Computed values

Crystal	Symmetry	expt.	Method	Result
Ba₂Ni₂O₅	I4₁/amd	-	r2SCAN	calculated minimum direct band gap 0.60 eV
Cs6Fe2O5	C2/m	-	r2SCAN+rVV10	calculated minimum direct band gap 2.05 eV
SrCdO2	R-3m	-	r2SCANh	calculated minimum direct band gap 3.61 eV; mass density 4.82 g/cc; ΔE vs. competing phases 184 meV/atom
K2TlBiF6	P21	-	HSE06	calculated minimum direct band gap 5.43 eV
MgGeP2	Pmc21	MgGeP2 (sphalerite, F-43m): band gap 2.0 eV, density 2.92 g/cm³ (298 K, X-ray)	HSE06	calculated minimum direct band gap 1.13 eV; mass density 2.99 g/cc; ΔE vs. competing phases 39 meV/atom
LiCa₂AuN₂	P4₂/mnm	-	HSE06	calculated minimum direct band gap 1.75 eV
RbMn₂AsS	Pnma	-	HSE06	calculated minimum direct band gap 2.26 eV
KLaNbMoO6	C2/m	-	HSE06	calculated minimum direct band gap 2.25 eV; mass density 5.93 g/cc
AgScSe₂	R3̄m	-	HSE06	calculated minimum direct band gap 2.50 eV
Ag₂GeS₃	Cmc2₁	smallest direct gap 2.13 eV (powder, UV-vis diffuse reflectance), density 4.828 g/cm³ (orthorhombic, calculated from lattice parameters, X-ray)	HSEsol	calculated minimum direct band gap 1.80 eV; mass density 4.91 g/cc; ΔE vs. competing phases -13 meV/atom
K₂Ta₃I₉	C2/m	-	HSE06	calculated minimum direct band gap 1.67 eV
gamma-Co₂SiO₄	-	-	r2SCAN+U+rVV10	calculated minimum direct band gap 2.67 eV
K4ZnSb2	R-3m	-	HSE06	calculated minimum direct band gap 1.57 eV
TlB₂F₇	Pa3̄	-	r2SCAN0	calculated minimum direct band gap 8.80 eV; calculated E_g (with SOC) 8.02 eV; mass density 3.98 g/cc; ΔE vs. competing phases 20 meV/atom
LiCl·H2O	Cmcm	-	HSE06	calculated minimum direct band gap 7.04 eV
CaMgZn₄N₄	P3̄m1	-	HSE06	calculated minimum direct band gap 1.64 eV; mass density 5.46 g/cc; ΔE vs. competing phases 41 meV/atom
RbCu₂F₅	Pmc2₁	-	r2SCAN	calculated minimum direct band gap 1.57 eV
CsK₂As₇	P1̄	-	HSE06	calculated minimum direct band gap 2.25 eV
NbOBr₂	C2	-	PBE	calculated minimum direct band gap 1.08 eV
FrCs₂AgAt₄	I4̄2m	-	r2SCAN	calculated minimum direct band gap 2.75 eV
NaAs₂F₇	Pmmn	-	HSE06	calculated minimum direct band gap 6.69 eV
double perovskite Ba₂MgTeO₆	-	-	PBE	calculated minimum direct band gap 1.86 eV
Ba6V2O11	Pm	-	HSE06	calculated minimum direct band gap 3.35 eV
Li₂FeSiO₄	I4̄2m	-	r2SCAN+U	calculated minimum direct band gap 3.25 eV